Formula; Symmetry; System; Method; Remark; Result; measured
In2GaAlSb4; P3m1; -; PET-MAD-S 1.6 (machine-learned potential); -; "shear modulus (VRH average) 23.98 GPa; Young's modulus (Voigt–Reuss–Hill average) 61.29 GPa; single-crystal elastic constant C11 80.55 GPa; single-crystal elastic constant C12 31.48 GPa; single-crystal elastic constant C13 23.62 GPa; single-crystal elastic constant C33 95.79 GPa"; -
InBN2; R3; at 5 GPa; r2SCAN+D3(BJ); -; calculated VBM–CBM gap 0.29 eV; -
FeVO4; F222; using the FeNbO4 cell parameters; PBE; -; net spin moment 0.00 μB per atom; -
AlInGa6Sb8; F-43m; +3% biaxial strain in the (110) plane; r2SCAN; -; "calculated density 5.125 g/cm3; ⟨dNN⟩ 2.694 angstrom; shortest In–X distance (X in the first shell) 2.801 angstrom; maximum first-shell In–neighbour separation r_max 2.825 angstrom; strain along the (110) plane normal -1.446 %"; -
MgGeO2; C2/m; under 10 GPa; LDA; doubtful: the k-points may have missed a band edge, or a crossing of bands; electron band mass 0.48 m0; -
SiO2; P6322; +1.2% biaxial strain parallel to (0001); Tersoff (force field); -; "strain energy Es 1.765 meV per atom; average in-plane normal stress (+ tensile, − compressive) 1.452 GPa"; -
Ti2NbCN2; P3m1; -; AM05; -; calculated VBM–CBM gap 0.00 eV; -
ilmenite TiFeO3; -; -; RPBE; -; net spin moment 0.80 μB per atom; -
ordered Bi2Se0.5Te2.5; -; 2D slab, +3.6% in-plane uniaxial strain perpendicular to the shortest lattice vector; PBEsol; -; "strain energy Es 6.783 meV per atom; uniaxial stress (tension positive) 1.904 N/m"; -
TaMoC2; P-3m1; -; PBE; without LO-TO splitting; maximum zone-center phonon frequency (no LO-TO splitting) 647 1/cm; -
rock-salt CdTe; -; -; PBE; -; cell volume per atom 28.8 Å³/atom; CdTe (F-43m): volume 34.01 Å³/atom (diffraction)
Ti6ZnSn; P-6m2; +1% biaxial strain in the (11-20) plane; PBE; -; "strain energy Es 2.066 meV per atom; average in-plane normal stress (+ tensile, − compressive) 1.969 GPa"; -
orthorhombic BaTiO3; -; -1.6% biaxial strain parallel to (001); rigid-ion Morse (force field); doubtful; cell volume per atom 12.5 Å³/atom; unstrained BaTiO3 (Amm2): volume 12.87 Å³/atom (diffraction)
TaRuSe4; P21/c; -; PBEsol; -; density of electronic states g(E) within roughly 0.4 eV on either side of the Fermi level 0.593 states/eV per atom; -
Pt3Zn3Sn2; Pmm2; -2.4% strain applied along the [100] axis; PBEsol; -; "lattice parameter a 3.968 angstrom; cell parameter along the b axis 5.752 angstrom; calculated density 12.45 g/cm3; ⟨dNN⟩ 2.630 angstrom; shortest Sn–X distance (X in the first shell) 2.780 angstrom; average lateral strain 1.435 %"; -
Cd3BeS2Se2; Cmm2; -; MACE-MPA-0+D3(BJ) (machine-learned potential); -; lowest zone-centre optic mode frequency (negative when imaginary) 40.86 1/cm; -